Crystal  Symmetry  Case  Functional  Remark  Result  experiment
Ti2Sn  P63/mmc  -3% biaxial strain in the (0001) plane  HSE12  without LO-TO splitting  ω$_{max}$(Γ) 321 cm⁻¹  -
YGaCO  P63mc  -  r2SCAN meta-GGA  without LO-TO splitting  ω$_{max}$(Γ) 662 cm⁻¹  -
Sr$_3$Al$_2$SnGe  Imm2  -  HSE06 hybrid DFT  -  θ$_D$ from the mean sound velocity 290.1 K  -
HfFeIrAl  F-43m  -  MACE-MPA-0 (machine-learned potential)  -  G$_{Hill}$ 96.82 GPa; Hill-averaged Young's modulus 246.6 GPa; elastic constant C$_{11}$ 275.9 GPa; elastic constant C$_{12}$ 134.1 GPa; elastic constant C$_{44}$ 119.3 GPa; Hill-averaged Poisson ratio 0.273  -
NbMo2Si6  C222  +1% biaxial strain in the (001) plane  DFT (PBEsol)  -  lowest zone-center optical phonon frequency (negative if imaginary) 175.5 cm⁻¹  -
CaGa2SiN4  I-42m  -  DFT (PBEsol)  -  orientationally averaged effective hole mass (harmonic average) 1.016 m_0; G$_{Hill}$ 69.57 GPa; Hill-averaged Young's modulus 181.1 GPa; elastic constant C$_{11}$ 311.9 GPa; elastic constant C$_{12}$ 112.8 GPa  -
CsAcO$_2$  P6$_3$/mmc  -  DFT (PBEsol)  -  lowest zone-center optical phonon frequency (negative if imaginary) 26.67 cm⁻¹; mean high-frequency relative permittivity 4.087; long-wavelength index of refraction (isotropic average) 2.022  -
InGa$_3$Sb$_2$As$_2$  R3m  -  PET-OMAD-S (machine-learned potential)  -  ΔE$_f$ -0.17 eV atom⁻¹  -
silicon(IV) oxide  C2  -  non-SCC DFTB (tight binding)  without LO-TO splitting  ω$_{max}$(Γ) 1187 cm⁻¹  SiO2 (rutile (stishovite), P42/mnm): highest zone-centre phonon = 967 cm⁻¹ (Raman scattering)
BaMg$_3$Te$_4$  P6$_3$/mmc  -  r2SCAN meta-GGA  -  ΔE$_f$ -1.20 eV atom⁻¹  -
BaCu$_2$HfSe$_4$  I222  -  r2SCAN meta-GGA  -  ΔE$_f$ -1.17 eV atom⁻¹  -
GaAlAs$_2$  Pmc2$_1$  -  DFT (PBEsol)  without LO-TO splitting  ω$_{max}$(Γ) 359 cm⁻¹  -
TiZrV$_2$Si$_2$  I4mm  -  DFT (PBEsol)  -  elastic constant C$_{33}$ 336.6 GPa; elastic constant C$_{44}$ 97.88 GPa; Hill-averaged Poisson ratio 0.331  -
Ir$_4$SeS$_3$F$_4$  R3m  -  PET-MAD-S 1.6+D3(BJ) (machine-learned potential)  -  bulk elastic modulus 48 GPa  -
MgMnSn  P4/nmm  -  AM05  -  V/N 18.9 Å³ per atom  -
Cu$_2$ZnSiS$_2$Se$_2$  Fmm2  (001) in-plane biaxial strain of -2%  MACE-MPA-0 (machine-learned potential)  without LO-TO splitting  ω$_{max}$(Γ) 429 cm⁻¹  -
FeCo$_3$Pt$_2$  P2/m  -  DFT (PBEsol)  -  lowest zone-center optical phonon frequency (negative if imaginary) 73.75 cm⁻¹  -
Sr$_2$HfSe$_4$  I4/mmm  constrained to the Ba$_2$HfSe$_4$ lattice  OFR2  -  calculated energy gap 0.55 eV  -
monoclinic wolframite-type cupric tungstate  -  -  DFT (PBEsol)  not the ground state  unit-cell edge length a 4.625 angstrom; crystal density 8.063 g/cm^3; mean NN distance 1.866 angstrom; lattice angle β of the conventional cell 93.73 deg  CuWO4 (P-1): density = 7.5 g/cm³ (298 K)
LaPdZnGe2  I-4m2  -2% biaxial strain in the (110) plane  MS2  -  density of states within about 0.2 eV of the Fermi energy 0.252 states/eV per atom  -
Cd$_2$YPO$_6$  R-3  -  G0W0+BSE  -  index of refraction n at a wavelength of 589 nm accounting for electron-hole attraction 2.094  -
Sr3Se2Te  P-3m1  -  DFT (PBEsol)  -  elastic constant C$_{13}$ 29.24 GPa; elastic constant C$_{33}$ 67.10 GPa; elastic constant C$_{44}$ 35.01 GPa; Hill-averaged Poisson ratio 0.239; longitudinal sound speed in the polycrystalline material 4.016 km s⁻¹; aggregate shear-wave velocity V$_S$ 2.353 km s⁻¹  -
NiCu3Al2  P-3m1  -  HSE06 hybrid DFT  -  V/N 12.8 Å³ per atom  -
Na$_2$HOBr  P2$_1$/m  -  r2SCAN meta-GGA  -  ΔE$_f$ -1.62 eV atom⁻¹  -